Calculated properties

1. TaTi2SiC4 in P3m1, Ge substituting for C (next to 3 Si and 1 Ta), 1 in 16: DFT-PBEsol density of states within about 0.4 eV of the Fermi level 0.252 states/eV per atom
2. tetragonal InGa3N4 in #115, neutral antisite gallium on the indium sublattice, cell size N_atoms = 32: PBEsol+D3(BJ) computed widest gap near the Fermi level 0.932 eV, computed gap between filled and empty levels 0.932 eV; vs experimental value: InGa3N4 (alloy, P63mc): band gap 2.55 eV (film, 105 nm, 295 K, optical transmission)
3. trigonal GaAlPSb in #156, neutral antisite antimony on the phosphorus sublattice (site 1 of 3), 48-atom supercell, referenced to the pure elements: r2SCAN+D3(BJ) formation energy 0.58 eV
4. monoclinic W2Mo3S5Se5 in #8: optB88-vdW (remark: doubtful: it includes the strain energy of another functional's geometry) formation energy -0.83 eV per atom